Simulation summary

Within MS2, AcAgOTe [P4/nmm] is found to have a mean atomic volume of 23 Å^3/atom. tetragonal potassium metaniobate [P4mm] (uniaxial strain ε = -1.5% along [001]) was studied in HSE06, where its mean atomic volume equals 13 Å^3/atom. When unstrained KNbO3 (P4mm) is measured, the volume is 12.98 Å³/atom (diffraction). trigonal Hf2SnSe6 [P-3m1] was studied in r²SCAN+D3(BJ), where its mean atomic volume equals 26 Å^3/atom. tetragonal Rh2CoAl3 [P4/mmm] was studied in HISS, where its mean atomic volume equals 13 Å^3/atom. monoclinic Y4ScAlN6 [C2/m] was studied in HSE06, where its mean atomic volume equals 13 Å^3/atom. monoclinic NaLiZnSe2 [Cm] was studied in optB88-vdW, where its mean atomic volume equals 21 Å^3/atom. TaPt2 [Immm] was studied in r²SCAN+SOC, where its mean atomic volume equals 16 Å^3/atom. In the lab, TaPt2 (Cmcm) shows a volume of 15.90 Å³/atom (diffraction). MgAl [Pmmm] was studied in PET-MAD-S 1.6 (machine-learned potential), where its mean atomic volume equals 19 Å^3/atom. Within r2SCAN, tetragonal SrMg2Sb2 [I4/mmm] is found to have a mean atomic volume of 29 Å^3/atom. As measured, SrMg2Sb2 (P-3m1) has a volume of 29.96 Å³/atom (diffraction). tetragonal BiTaSe4 [I41/a] was studied in PBEsol, where its mean atomic volume equals 27 Å^3/atom. Within HSE06, orthorhombic Mo2SbP [Pmn21] is found to have a mean atomic volume of 17 Å^3/atom. Within r2SCAN, La3YSc4Sb4 [I4mm] is found to have a mean atomic volume of 28 Å^3/atom.